Calculated properties

We ran r2SCAN meta-GGA on TaAlPt4 (space group F-43m) and found that its volume is 16.4 Å³ per atom.
We ran TASK on Al4Te3SeAt4 (space group P1) (P = 0.5 GPa) and found that its calculated smallest direct gap is 2.454 eV.
We ran HSE06 hybrid DFT on MoPt6Zn (space group P4/mmm) (remark: without LO-TO splitting) and found that its highest zone-center phonon is 212 cm⁻¹.
When BSi2As (space group I-42d) ((001) in-plane biaxial strain of -0.75%) is calculated with r2SCAN meta-GGA, the calculated band gap is 0.26 eV.
When Pd10ZnHg (space group C2/m) is calculated with HSE06 hybrid DFT, the volume is 15.2 Å³ per atom.
We ran r2SCAN meta-GGA on WNbSiN (space group Pmm2) and found that its calculated band gap is 0.00 eV.
When CaY2Al9 (space group R-3m) is calculated with DFT (PBEsol), the elastic constant C33 is 144.8 GPa, the elastic constant C44 is 25.28 GPa, the Poisson's ratio (Hill average) is 0.296, the longitudinal speed of sound in a polycrystal is 6.096 km/s, the transverse speed of sound in a polycrystal is 3.282 km/s and the elastic Debye temperature is 405.0 K.
When PbZn3S2Se2 (space group Pm) is calculated with DFT-LDA, the calculated band gap is 0.72 eV.
We ran DFT (PBEsol) on Ca3GeO5 (space group P-43m) and found that its hole mass (harmonic mean over directions) is 2.024 m_e, its shear modulus (Hill average) is 31.05 GPa, its Young's modulus (Hill average) is 84.63 GPa, its elastic constant C11 is 126.3 GPa and its elastic constant C12 is 90.86 GPa.
We ran r2SCAN meta-GGA on Mn2InGa (space group P4/mmm) and found that its density of states within about 0.2 eV of the Fermi level is 0.659 states/eV per atom, its mean Fermi velocity is 4.221 10⁵ m/s, its spin polarisation near the Fermi level is -48.57 % and its largest spin moment on one atom is 3.751 μB.
When SrCaTi2N4 (space group P4mm) is calculated with GW (G0W0 from r2SCAN), the calculated smallest direct gap is 1.979 eV.
We ran HSE06 hybrid DFT on BAlAs2 (space group Pmm2) ((001) in-plane biaxial strain of +1.5%) and found that its calculated smallest direct gap is 0.800 eV, its energy relative to the unstrained cell is 4.481 meV/atom and its mean in-plane stress, positive in tension is 2.644 GPa.
When Y3PdAl5 (space group P-62m) is calculated with DFT (PBEsol), the phonon-limited resistivity at 300 K is 24.5 μΩ cm.
When cadmium hafnate (space group R-3) (using the CaHfO3 cell parameters) is calculated with r2SCAN meta-GGA (remark: without LO-TO splitting), the highest zone-center phonon is 638 cm⁻¹.
We ran HSE06 hybrid DFT on SrCaO2 (space group P4/mmm) and found that its calculated band gap is 4.94 eV.
We ran MACE-MPA-0 (machine-learned potential) on Mg2Hg3OTe4 (space group R3m) and found that its formation energy is -0.41 eV per atom.
We ran r2SCAN meta-GGA on AgF2H (space group P63/mmc) (+4.5% shear strain between [1-100] and [0001]) and found that its energy relative to the unstrained cell is 0.202 meV/atom and its shear stress is 0.107 GPa.
When Fe3GaAl2 (space group P4/mmm) (-3.6% biaxial strain in the (001) plane) is calculated with PBEsol+SOC, the density of states within about 0.2 eV of the Fermi level is 1.081 states/eV per atom, the largest spin moment on one atom is 0.784 μB and the largest orbital moment on one atom, in size is 0.037 μB.
We ran HSE06 hybrid DFT on LiAg2BiCl6 (space group R3) and found that its calculated smallest direct gap is 4.409 eV.
We ran OFR2 on NbW3Al4 (space group Pm) and found that its volume is 15.5 Å³ per atom.
When InGaO3 (space group Pcca) (using the BiGaO3 cell parameters) is calculated with DFT (PBEsol), the lowest optical phonon at the zone centre (negative if imaginary) is -88.87 cm⁻¹.
We ran DFT (PBEsol) on In4AlAs4Sb (space group R3m) and found that its lowest optical phonon at the zone centre (negative if imaginary) is 27.04 cm⁻¹, its mean lattice thermal conductivity at 300 K is 8.819 W/(m K), its lattice thermal conductivity across the c axis at 300 K is 10.28 W/(m K) and its mean lattice thermal conductivity at 300 K with a single isotope of each element is 8.835 W/(m K).
When Pt2AuZn3 (space group P4/mmm) is calculated with PET-OMAD-S (machine-learned potential), the shear modulus (Hill average) is 51.62 GPa, the Young's modulus (Hill average) is 140.2 GPa, the elastic constant C11 is 244.2 GPa, the elastic constant C12 is 119.3 GPa, the elastic constant C13 is 141.6 GPa and the elastic constant C33 is 193.6 GPa.
We ran PET-OMat-S (machine-learned potential) on YLaAgCu (space group F-43m) and found that its longitudinal speed of sound in a polycrystal is 3.455 km/s, its transverse speed of sound in a polycrystal is 1.534 km/s and its elastic Debye temperature is 177.2 K.
When LiScSn2O6 (space group R3) (+1.2% uniaxial strain along [0001]) is calculated with rigid-ion Morse (force field) (remark: without LO-TO splitting), the highest zone-center phonon is 785 cm⁻¹.
When SnSi4C5 (space group P3m1) is calculated with GFN1-xTB (tight binding), the electron effective mass is 0.75 electron masses.
We ran DFT (PBEsol) on VCo5 (space group Cmmm) (remark: doubtful; without LO-TO splitting) and found that its highest zone-center phonon is 277 cm⁻¹.
When NaGaS2 (space group I-42d) is calculated with HSE06 hybrid DFT, the calculated band gap is 3.83 eV.
When Ga3As2Sb (space group P3m1) (using the Al3As2Sb cell parameters) is calculated with DFT-LDA, the calculated band gap is 0.00 eV.
We ran HSE06 hybrid DFT on cadmium oxide (space group Fm-3m) ((110) in-plane biaxial strain of -2.25%) and found that its calculated smallest direct gap is 2.248 eV, its energy relative to the unstrained cell is 9.173 meV/atom and its mean in-plane stress, positive in tension is -5.056 GPa. As measured, unstrained CdO (Fm-3m) has a smallest direct gap of 2.28 eV (100 K, thermoreflectance).
When CuGePS (space group R3m) (+2.25% shear strain between [1-100] and [11-20]) is calculated with r2SCAN+rVV10, the calculated band gap is 0.00 eV.
We ran HSE06 hybrid DFT on Ba2Mg2P2O (space group I4/mmm) and found that its electron effective mass is 0.25 electron masses.